{"formula": "CdGeN2", "sg": "R-3m", "xc": "PBE0@PBE", "theoretical energy gap [eV]": 1.9}
{"formula": "zinc-blende boron phosphide", "case": "uniaxial strain ε = -1% along [111]", "xc": "HSE06", "theoretical minimum direct energy gap [eV]": 4.271, "measured": "BP (F-43m): smallest direct gap = 4.25 eV (film, photo- and electroreflectance)"}
{"formula": "Cr-Ga compound Cr3Ga", "sg": "No. 223", "xc": "LDA", "heat of formation [eV/atom]": -0.1, "measured": "formation enthalpy = -47.1 kJ/mol (give or take 0.019, by high-temperature direct synthesis calorimetry)"}
{"formula": "magnesium zinc oxide MgZn3O4", "sg": "No. 215", "xc": "MS2", "direction-averaged hole mass mh (harmonic mean) [m₀]": 0.623}
{"formula": "strontium selenide (SrSe)", "sg": "No. 225", "case": "at the lattice parameters of SrS", "xc": "r2SCAN+D3(BJ)", "theoretical minimum direct energy gap [eV]": 2.955, "measured": "unstrained SrSe (NaCl structure, Fm-3m): smallest direct gap = 4.47 eV (2 K, at X)"}
{"formula": "lithium antimonide (Li3Sb)", "sg": "No. 225", "case": "uniaxial strain ε = +0.5% along [111]", "xc": "PBEsol", "minimum optical phonon frequency ω_min at the Γ point (imaginary modes negative) [cm⁻¹]": 174.0}
{"formula": "CaCl2", "sg": "Fm-3m", "xc": "GW (G0W0 from PBE)", "theoretical energy gap [eV]": 7.5, "measured": "CaCl2 (Pnnm): band gap = 10.5 eV (single crystal, XPS and quantum yield)"}
{"formula": "hcp rhenium", "case": "(0001)-plane biaxial strain: -2.4%", "xc": "PBE", "remark": "without LO-TO splitting", "maximum zone-center phonon frequency (no LO-TO splitting) [cm⁻¹]": 125}
{"formula": "hafnium zirconium titanium nitride HfZr2TiN4", "sg": "No. 123", "xc": "PBEsol", "cell volume per atom [A^3/atom]": 11}
{"formula": "sodium oxide (Na2O)", "sg": "No. 225", "case": "uniaxial ε_[001] = -3%, ε⊥ = 0", "xc": "PET-OMAD-S (machine-learned potential)", "energy difference ΔE with respect to the unstrained lattice [meV atom⁻¹]": 4.195, "stress along the uniaxial loading direction (positive for tension) [GPa]": -3.242}
{"formula": "Rh-Ni-Al compound RhNiAl2", "sg": "No. 123", "xc": "PBE", "density of states within about 0.2 eV of the Fermi energy [states/eV per atom]": 0.441, "average Fermi velocity [10⁵ m/s]": 4.633, "modulus of rigidity (Hill average) [GPa]": 77.22, "isotropic Young's modulus in the Voigt–Reuss–Hill (VRH) scheme [GPa]": 202.0, "elastic stiffness c11 [GPa]": 239.5, "elastic stiffness c12 [GPa]": 138.1}
{"formula": "δ-HAlO2", "sg": "No. 31", "case": "(001)-plane biaxial strain: +3%", "xc": "HSE06", "theoretical minimum direct energy gap [eV]": 7.280}